Simulation summary

| Formula | Symmetry | System | Method | Remark | ω_max(Γ) [cm-1] | measured |
|---|---|---|---|---|---|---|
| ordered In₀.₅Al₀.₅Bi | Amm2 | - | PW91 | without LO-TO splitting | 164 | - |
| smithsonite (CO₃Zn) | - | - | RPBE | without LO-TO splitting | 1363 | highest zone-centre phonon 1408 cm⁻¹ (powder, Raman) |
| CdMgSSe | R3m | - | GGA-PBEsol | without LO-TO splitting | 338 | - |
| CdTe | - | (001) plane strained biaxially by +1.2% | GGA-PBE | without LO-TO splitting | 130 | unstrained CdTe (F-43m): highest zone-centre phonon 141 cm⁻¹ (Raman scattering) |